First-principles data

Cs2Al2Sb2S (space group C2/m) by PBEsol+D3(BJ) => calculated smallest direct gap 0.985 eV
Ga3PAs2 (space group Cmc21), on the lattice of Al3PAs2 by HSE06 => calculated smallest direct gap 1.665 eV
In4AlSb5 (space group I-4m2), under +0.75% shear between [110] and [001] by HSE06 => calculated smallest direct gap 0.596 eV
Ga2GeTe (space group I-42d), +3% biaxial strain parallel to (001) by HSE06 => calculated smallest direct gap 0.616 eV, energy relative to the unstrained cell 12.67 meV/atom, mean in-plane stress, positive in tension 2.422 GPa
rock-salt PbS, under +1.5% shear between [110] and [001] by HSE06 => calculated smallest direct gap 0.781 eV [measured: unstrained PbS (rocksalt, Fm-3m): smallest direct gap = 0.41 eV (300 K)]
PtPbF6 (space group R-3), on the lattice of PdPbF6 by HSE06 => calculated smallest direct gap 4.495 eV
Ga2AlAs3 (space group P6_3mc) by B3PW91 => calculated smallest direct gap 1.961 eV
ZrHf2SSe5 (space group P3m1), pressurized to 1.5 GPa by HSE06 => calculated smallest direct gap 1.668 eV
ScHf2NbO8 (space group I-4) by TPSSh => calculated smallest direct gap 4.568 eV
Sr5MgO6 (space group C2/m) by RS-DDH => calculated smallest direct gap 6.007 eV
Cs2Rb3H5 (space group C2/m) by optB88-vdW => calculated smallest direct gap 2.701 eV
InAlP2 (space group P-4m2), +3% biaxial strain parallel to (100) by HSE06 => calculated smallest direct gap 1.827 eV [measured: In0.5Al0.5P (zincblende random alloy, F-43m): smallest direct gap = 2.6 eV (film, low-temperature optical absorption)]
RbAlPH (space group P6_3mc), -1.5% biaxial strain parallel to (0001) by HSE06 => calculated smallest direct gap 3.460 eV, energy relative to the unstrained cell 3.537 meV/atom, mean in-plane stress, positive in tension -1.764 GPa
HfRuAl2 (space group F-43m) by HSEsol => calculated smallest direct gap 0.450 eV
Cs2PdBr3Cl (space group Amm2) by AM05 => calculated smallest direct gap 1.472 eV
TlVF6 (space group R-3m) by DD-RSH-CAM => calculated smallest direct gap 5.373 eV